Simulation summary

Bi1 In1 S2 (space group P21/m) | r2SCANh | calculated band gap 0.43 eV
In7 Se20 Ta1 (space group P1) | DFT-HSE06 | calculated band gap 1.50 eV
dizinc stannate (space group R-3) | DFT-HSE06 | calculated band gap 2.93 eV
wurtzite-derived Zn2PN3 | DFT-HSE06 | calculated band gap 4.17 eV; vs measured: band gap 4.2 eV (powder, N K-edge X-ray emission and absorption spectroscopy)
Cd2 Mg1 Te3 (space group Cc) | DD-RSH-CAM with spin-orbit coupling | calculated band gap 2.34 eV
Al1 Ga24 In7 O48 (space group Cm) | B3LYP | calculated band gap 3.56 eV
monoclinic sodium metathioantimonite (space group C2/c) | DFT-HSE06 | calculated band gap 1.55 eV; vs measured: optical gap 1.73 eV (at room temperature, by diffuse reflectance, on a powder)
HP-bismuth trioxide (space group P31c) | DFT-HSE06 | calculated band gap 2.58 eV; vs measured: Bi2O3 (δ): band gap 2.75 eV (indirect)
Cu1 In3 Sb2 Te2 (space group Cm) | DFT-HSE06 | calculated band gap 0.45 eV
Ag8 Al7 Ho1 O16 (space group P-3m1) | r2SCANh (remark: 4f levels left out) | calculated band gap 2.63 eV
ordered Ga0.75Al0.25P (space group I-42m) | G0W0 with spin-orbit coupling | calculated band gap 2.44 eV
trizinc diarsenide (space group P42/nmc) | DFT-HSE06 | calculated band gap 0.62 eV; vs measured: Zn3As2 (α): band gap 0.93 eV (298 K)
SrAgAsO4 (space group P21) | DFT-HSE06 | calculated band gap 3.63 eV
Ga1 Ge24 Pt11 (space group P2/m) | DFT-r2SCAN | calculated band gap 0.00 eV
Ni6 O7 (space group P-1) | r2SCAN+U | calculated band gap 0.38 eV
PbGe26Te27 (space group Fm-3m) | HSEsol | calculated band gap 0.39 eV
Cs3CoBr5 (space group I4/mcm) | DFT-HSE06 | calculated band gap 4.09 eV
N-niobia (space group C2/m) | DFT-HSE06 | calculated band gap 3.19 eV; vs measured: Nb2O5 (Pbam): band gap 3.35 eV (powder, diffuse reflectance)
Ag2HgGeS4 (space group I-42m) | DFT-r2SCAN | calculated band gap 0.55 eV
rubidium ditungstate (space group P21/c) | DFT-HSE06 | calculated band gap 4.03 eV
Al3 Hf2 (space group Fdd2) | DFT-PBEsol | calculated band gap 0.00 eV
Ca3Bi2Te6 (space group R-3m) | DFT-HSE06 | calculated band gap 1.35 eV
In31 S32 Ta1 (space group Cm) | DFT-HSE06 | calculated band gap 0.88 eV
Ca1 Mg1 O6 Ti2 (space group P42/nmc) | DFT-HSE06 | calculated band gap 3.90 eV